Calculated properties

PdAgSbSe₃ [P2₁2₁2₁] by r²SCAN+rVV10 => electron density-of-states effective mass 0.74 m₀, N_c at room temperature 1.6e+19 per cm³, spacing of the two lowest CBs 0.37 eV, effective hole mass 0.98 m₀, density-of-states mass m_d* for holes 2.4 m₀, VB effective density of states at room temperature 9.6e+19 per cm³
ZrMo2O8 [C2/c] by r²SCAN => electron density-of-states effective mass 2.0 m₀, N_c at room temperature 7.1e+19 per cm³, spacing of the two lowest CBs 0.15 eV, effective hole mass 3.5 m₀, density-of-states mass m_d* for holes 5.8 m₀, VB effective density of states at room temperature 3.5e+20 per cm³
Eu₂Sr₂BaCl₁₀ [I4/mmm] by r²SCAN+rVV10 => electron density-of-states effective mass 1.2 m₀, N_c at room temperature 3.1e+19 per cm³, energy offset of the next same-spin conduction band 0.28 eV, E_CBM(opposite spin) − E_CBM 0.15 eV, density-of-states mass m_d* for holes 16 m₀, VB effective density of states at room temperature 1.5e+21 per cm³
RbAlF4 [P4/mbm] by r²SCAN => electron density-of-states effective mass 0.50 m₀, N_c at room temperature 8.9e+18 per cm³, spacing of the two lowest CBs 1.56 eV, effective hole mass 5.2 m₀, density-of-states mass m_d* for holes 9.6 m₀, VB effective density of states at room temperature 7.5e+20 per cm³
U₃MgNa₄N₈ [R-3m] by r²SCAN => electron density-of-states effective mass 3.7 m₀, N_c at room temperature 1.8e+20 per cm³, spacing of the two lowest CBs 0.25 eV, effective hole mass 5.8 m₀, density-of-states mass m_d* for holes 15 m₀, VB effective density of states at room temperature 1.4e+21 per cm³
SnAg₂CaBr₆ [R-3] by r²SCAN+rVV10 => electron density-of-states effective mass 1.4 m₀, N_c at room temperature 4.2e+19 per cm³, spacing of the two lowest CBs 0.25 eV, effective hole mass 2.6 m₀, density-of-states mass m_d* for holes 8.7 m₀, VB effective density of states at room temperature 6.4e+20 per cm³
InTlNaCl₃ [P2₁/m] by r²SCAN+rVV10 => electron density-of-states effective mass 1.0 m₀, N_c at room temperature 2.7e+19 per cm³, spacing of the two lowest CBs 0.80 eV, effective hole mass 0.44 m₀, density-of-states mass m_d* for holes 1.5 m₀, VB effective density of states at room temperature 4.4e+19 per cm³
C₄H₉Cl₃Sn [P2₁/m] by r²SCAN+rVV10 => electron density-of-states effective mass 2.3 m₀, N_c at room temperature 8.9e+19 per cm³, spacing of the two lowest CBs 0.15 eV, effective hole mass 2.2 m₀, density-of-states mass m_d* for holes 7.4 m₀, VB effective density of states at room temperature 5.1e+20 per cm³
HfLi₂K₂Se₄ [C2/m] by r²SCAN => electron density-of-states effective mass 1.7 m₀, N_c at room temperature 5.8e+19 per cm³, spacing of the two lowest CBs 1.38 eV, effective hole mass 0.74 m₀, density-of-states mass m_d* for holes 1.9 m₀, VB effective density of states at room temperature 6.5e+19 per cm³
InP₄N₇ [Pmn2₁] by r²SCAN => electron density-of-states effective mass 1.1 m₀, N_c at room temperature 2.9e+19 per cm³, spacing of the two lowest CBs 0.20 eV, effective hole mass 1.8 m₀, density-of-states mass m_d* for holes 4.4 m₀, VB effective density of states at room temperature 2.3e+20 per cm³
FeZnF₅ [P-1] by r²SCAN+U => electron density-of-states effective mass 31 m₀, N_c at room temperature 4.3e+21 per cm³, energy offset of the next same-spin conduction band 0.06 eV, effective hole mass 2.4 m₀, density-of-states mass m_d* for holes 3.6 m₀, VB effective density of states at room temperature 1.7e+20 per cm³
CuTl₂I₃ [Pnnm] by r²SCAN+rVV10 => electron density-of-states effective mass 0.26 m₀, N_c at room temperature 3.4e+18 per cm³, spacing of the two lowest CBs 0.21 eV, effective hole mass 3.2 m₀, density-of-states mass m_d* for holes 4.8 m₀, VB effective density of states at room temperature 2.7e+20 per cm³
Ca₂P₂Se₆ [P2₁/c] by r²SCAN => electron density-of-states effective mass 2.4 m₀, N_c at room temperature 9.4e+19 per cm³, spacing of the two lowest CBs 0.00 eV, effective hole mass 1.8 m₀, density-of-states mass m_d* for holes 4.1 m₀, VB effective density of states at room temperature 2.1e+20 per cm³
CrTlTeO₆ [P-31c] by r²SCAN => electron density-of-states effective mass 0.31 m₀, N_c at room temperature 4.3e+18 per cm³, energy offset of the next same-spin conduction band 1.45 eV, effective hole mass 6.7 m₀, density-of-states mass m_d* for holes 9.6 m₀, VB effective density of states at room temperature 7.4e+20 per cm³
Bi₂DyO₄I [P4/mmm] by r²SCAN => electron density-of-states effective mass 0.25 m₀, N_c at room temperature 3.2e+18 per cm³, spacing of the two lowest CBs 1.72 eV, effective hole mass 0.76 m₀, density-of-states mass m_d* for holes 3.3 m₀, VB effective density of states at room temperature 1.5e+20 per cm³
GaTe [R-3m] by r²SCAN+rVV10 => electron density-of-states effective mass 0.56 m₀, N_c at room temperature 1.1e+19 per cm³, spacing of the two lowest CBs 1.32 eV, effective hole mass 0.26 m₀, density-of-states mass m_d* for holes 0.40 m₀, VB effective density of states at room temperature 6.3e+18 per cm³ [lab value: GaTe (C2/m): hole mass 0.6 m_e (single crystal, density-of-states mass from a fit to Hall data)]